Sc2O3 (P-3m1), (0001) face, 11.1 Å slab by PBEsol → theoretical bandgap 3.9 eV [lab value: bulk Sc2O3 (cubic, Ia-3): band gap = 6.0 eV]
GeSnO4 (C2) by PBEsol → theoretical bandgap 2.5 eV
2H-WSSe, 2D sheet, 1 layer thick by r2SCAN+D3(BJ) → theoretical bandgap 1.8 eV [lab value: WSSe (P3m1): optical gap = 1.84 eV (film, 1 layer, photoluminescence band centre)]
TaW2Mo2 (I4/mmm) by PBE → theoretical bandgap 0.0 eV